Task: estimate the SCAN+rVV10 result for CuHfN2 (P3m1).
Answer: V/N 11.5 A^3/atom

As measured, Li3NbO4 (C2/m) at ambient pressure has a volume of 9.48 Å³/atom (300 K, diffraction).
Q: What does DFT-PBEsol give for Li3NbO4 (I4/mmm) (P = 3 GPa)?
A: The V/N is 8.6 A^3/atom.

When unstrained MnNi3 (Pm-3m) is measured, the volume is 11.60 Å³/atom (diffraction).
Task: estimate the DFT-PBEsol result for L12 MnNi3 (Pm-3m) (+1% strain applied along the [110] axis).
Answer: V/N 10.8 A^3/atom

Q: What does DFT-PBEsol give for AlGaN5Sc3 (R3m)?
A: The V/N is 10.2 A^3/atom.

Task: estimate the DFT-PBEsol result for Ag2CdGeS4 (I-42m) (+2% uniaxial strain along [100]).
Answer: V/N 22.4 A^3/atom

Q: What does PET-MAD-S 1.6 (machine-learned potential) give for GeSi6Sn (Pm)?
A: The V/N is 22.1 A^3/atom.

Q: What does DFT-HSE06 give for Bi3Sc4Te (Cmmm)?
A: The V/N is 26.4 A^3/atom.

Q: What does DFT-PBEsol give for Mo2Nb4Ta3 (P-3m1)?
A: The V/N is 17.0 A^3/atom.

Task: estimate the DFT-PBEsol result for In2Al2AsSb3 (P-4m2).
Answer: V/N 30.0 A^3/atom

Task: estimate the BEEF-vdW result for YMn2Ge2 (I4/mmm).
Answer: V/N 16.9 A^3/atom

In the lab, GeO4Zn2 (R-3) shows a volume of 13.41 Å³/atom (diffraction).
Task: estimate the rigid-ion Morse (force field) result for cubic spinel GeO4Zn2.
Answer: V/N 10.0 A^3/atom

Task: estimate the DFT-PBEsol result for In3GaAlP5 (Cm) (at 4 GPa).
Answer: V/N 22.1 A^3/atom